DFT results

Q: What does DFT (PBE) give for Ag2CO3 (C2/c)?
A: The mean atomic volume is 15.2 A^3/atom.
In experiments on Ag2CO3 (P21/m), the volume is 12.57 Å³/atom (diffraction).

Q: What does PET-OMat-S (machine-learned potential) give for CoCu3 (Pmmm)?
A: The formation energy per atom is 0.13 eV/atom.